PBE+D3 predicts that Ga3PAsSb in P3m1 has a volume per atom of 25 Å^3/atom.
DFT (PBE) gives hexagonal Hf-V-Al compound HfV6Al6 in No. 191 a lattice parameter a of 5.117 Å and a c of 9.055 Å.
DFT (PBE) predicts that MgCdZn2Se4 in Pm has a calculated Eg^dir of 1.095 eV.
optB88-vdW gives tetragonal Ba3Ti2SnO9 (barium titanium tin oxide) in No. 123 a harmonic mean of the directional hole effective masses of 1.323 m_0.
In experiments on Fe3Pt (Pm-3m), the volume is 12.97 Å³/atom (diffraction). MEAM (force field) predicts that L12 Fe3Pt in Pm-3m has a volume per atom of 13 Å^3/atom.
HSE06@PBE predicts that monoclinic SiGe3O8 in No. 5 has a calculated band gap of 5.5 eV.
PET-OMat-S (machine-learned potential) predicts that monoclinic RuCoNi2Si8 (ruthenium cobalt nickel silicide) in No. 10 has a formation energy of -0.4 eV per atom.
DFT (PBEsol) gives rhombohedral Al7P3As2Sb2 in No. 160 (-3% biaxial strain in the (0001) plane) a strain energy of 20.46 meV/atom and a mean in-plane stress (negative in compression) of -4.345 GPa.
GFN1-xTB (tight binding) predicts that orthorhombic CoNi3Si8 (cobalt nickel silicide) in No. 47 (at 10 GPa) has a volume per atom of 13 Å^3/atom.
DFT (PBEsol) gives cubic lutetium monoselenide (LuSe) in No. 216 an electronic density of states at the Fermi level N(EF) of 0.520 states/eV per atom, an average Fermi velocity of 5.992 10⁵ m/s and an energy relative to the rock-salt phase of 451.3 meV/atom.
DFT (PBE) gives trigonal Ti2CN in No. 164 (on the lattice of Zr2CN) a density of states within about 0.2 eV of the Fermi energy of 0.570 states/eV per atom and an average Fermi velocity of 2.867 10⁵ m/s.
In the lab, unstrained NaGdO2 (I41/amd) shows a volume of 14.28 Å³/atom (diffraction). PET-OMat-S (machine-learned potential) gives tetragonal NaGdO2 (sodium gadolinium oxide) in No. 141 (+1% biaxial strain in the (001) plane) a volume per atom of 15 Å^3/atom.